First-principles data

According to r²SCAN+U, CrGaO3 [C2/c, monoclinic] has a theoretical band gap of 3.11 eV.
According to r2SCAN meta-GGA, InEr3N [Pm-3m, cubic] has an enthalpy of formation of -1.21 eV/atom.
At the r²SCAN+rVV10 level, Ti3CrCo2 [P-3m1] (no spin) shows a crystallographic density Dx of 6.72 g/cc, a cohesive energy of 4.94 eV/atom and a total DOS at the Fermi energy of 0.37 per eV per atom.
At the r²SCAN+rVV10 level, Pr3CBr5 [P-1, triclinic] shows a crystallographic density Dx of 4.99 g/cc and an energy relative to the most stable decomposition products of -5 meV atom⁻¹.
According to r²SCAN+rVV10, ordered Hg0.25Cd0.75Te [I-42m, tetragonal] has a net magnetization of 0.00 μ_B/atom.
At the HSE06 hybrid DFT level, Pt17BeO36 [P-3m1, trigonal] shows a theoretical band gap of 0.00 eV.
At the r2SCAN meta-GGA level, Zr4Al2S [R-3m] shows a theoretical band gap of 0.00 eV.
According to r²SCAN+rVV10, a (010)-oriented SnCsSe3 surface [P-1, triclinic] has a valence band maximum below the vacuum level of 4.72 eV.
At the HSE06 hybrid DFT level, realgar (As4S4) [P21/c] shows a theoretical band gap of 2.55 eV. Experiment gives As4S4 (P21/c) a band gap of 2.4 eV (single crystal, photoconductivity threshold).
According to r²SCAN+U, MoMg2O4 [Pbca, orthorhombic] has an enthalpy of formation of -2.53 eV/atom.
At the r2SCAN meta-GGA level, Mg3MoO6 [R-3] shows an EST (hole) of 0.948 eV and a STH level depth of 2.30 eV.
At the r2SCAN meta-GGA level, BaGeTeO6 [P-6c2, hexagonal] shows a K0 of 106 GPa.
According to r2SCAN meta-GGA, Ti3CaN4 [I4/mmm, tetragonal] has a K0 of 238 GPa.
According to HSE06 hybrid DFT, Hf6ThBa2O16 [R-3, rhombohedral] has a theoretical Eg^dir of 5.91 eV and a theoretical Eg (with SOC) of 5.68 eV.
According to r²SCAN+rVV10, In4CdCu [I422, tetragonal] has a crystallographic density Dx of 8.06 g/cc, an energy relative to the most stable decomposition products of 80 meV atom⁻¹, a cohesive energy of 2.63 eV/atom and a total DOS at the Fermi energy of 0.36 per eV per atom.
According to HSE06 with spin-orbit coupling where it matters, at 300 K, β-Mo2ZrO8 has a density of states effective mass for electrons mde with the HSE06 hybrid functional of 1.66 m₀.
At the RPBE level, a (10-12)-oriented Ce2CaP3 surface [P-3m1, trigonal] shows a nitrogen adsorption energy calculated with the RPBE functional of 0.10 eV.
According to r2SCAN meta-GGA, Na5H7Se4O18 [P-1, triclinic] has a net magnetization of 0.00 μ_B/atom.
At the r²SCAN+U level, Fe2Ge3O8 [C2/m, monoclinic] shows a theoretical band gap of 1.85 eV.
According to r²SCAN+rVV10, Al5C3N [P63mc, hexagonal] has a theoretical band gap of 1.12 eV. Experimentally, Al5C3N (alloy, P63/mmc) has a band gap of 2.2 eV.
At the r²SCAN+rVV10 level, the (001) surface of MgHgCd2S4 [I-42m] shows a surface energy per unit area of 0.75 J/m2.
According to RPBE, a (10-2)-oriented BiCdSb surface [P1, triclinic] has a surface energy per unit area of 0.15 J/m2.
At the r²SCAN0 level, Sc8OsSi7O28 [Cm] shows a cell volume per atom of 11.6 Å^3/atom.
At the r2SCAN meta-GGA level, a (100)-oriented BiNi2Nd5 surface [I4/mcm, tetragonal] shows a surface energy per unit area of 0.82 J/m2.
According to r²SCAN+rVV10, RuBiO5 [P1, triclinic] has a theoretical band gap of 0.22 eV.
According to r²SCAN+rVV10, Ti6AgS12 [P-31m, trigonal] has a theoretical band gap of 0.00 eV.
According to r²SCAN+rVV10, Y2C electride [R-3m, rhombohedral] (without spin polarization) has a K0 of 68 GPa.
According to HSE06+D3, MnVOF5·4H2O [P1, triclinic] has a theoretical Eg^dir of 2.73 eV, a crystallographic density Dx of 2.66 g/cc and an energy relative to the most stable decomposition products of -2 meV atom⁻¹.
At the r2SCAN meta-GGA level, H at an interstitial site in TiZr2N [Immm, orthorhombic] shows a H binding energy (one added atom) of 0.78 eV, a volume change on inserting one H atom of 0.8 Å³ and a change in total magnetic moment of the cell on adding one H atom of 0.00 μ_B.
According to r2SCAN meta-GGA, a (001)-oriented Ni2SmP2 surface [I4/mmm, tetragonal] (without spin polarization) has a surface energy per unit area of 1.42 J/m2.
At the r²SCAN+rVV10 level, Ga2Zn3La3 [Cmcm, orthorhombic] shows an elongation of the crystal's equilibrium form of 1.08, an equilibrium crystal shape (ECS) flatness of 1.146, a ⟨γ⟩_Wulff of 1.09 J/m2, a formation energy of a 5 nm nanoparticle of -0.323 eV/atom and a Wulff crystal sphericity of 0.93.
According to r2SCAN meta-GGA, PdBe8Zn7S16 [P1, triclinic] (remark: the magnetic order is undecided) has a highest magnetic moment on any atom of 0.82 μ_B, a volume magnetization μ0M of 0.04 T and an energy advantage of parallel spin alignment over the best alternative arrangement of -4 meV per magnetic atom.